{"formula": "monoclinic FePtSi2", "sg": "P21", "xc": "DFT (PBEsol)", "volume [Å³/atom]": 12.3}
{"formula": "rhombohedral elemental antimony", "xc": "DFT (PBEsol)", "volume [Å³/atom]": 29.8, "experiment": "volume = 30.14 Å³/atom (diffraction)"}
{"formula": "tetragonal ZrTi4N5", "sg": "I4/m", "xc": "DFT (PBE)", "volume [Å³/atom]": 10.2}
{"formula": "A15 Ta3Ge", "xc": "MACE-MPA-0 (machine-learned potential)", "volume [Å³/atom]": 16.7}
{"formula": "trigonal Au3AgIn", "sg": "P3m1", "xc": "DFT (PBE)", "volume [Å³/atom]": 21.1}
{"formula": "W3Mo2Si10", "sg": "C2/m", "xc": "DFT (PBEsol)", "volume [Å³/atom]": 13.4}
{"formula": "wurtzite zinc monoxide", "sg": "P63mc", "xc": "DFT (PBE)", "volume [Å³/atom]": 12.3, "experiment": "volume = 11.80 Å³/atom (diffraction)"}
{"formula": "monoclinic TaWTi6C8", "sg": "P2/m", "xc": "SevenNet-l3i5 (machine-learned potential)", "volume [Å³/atom]": 10.4}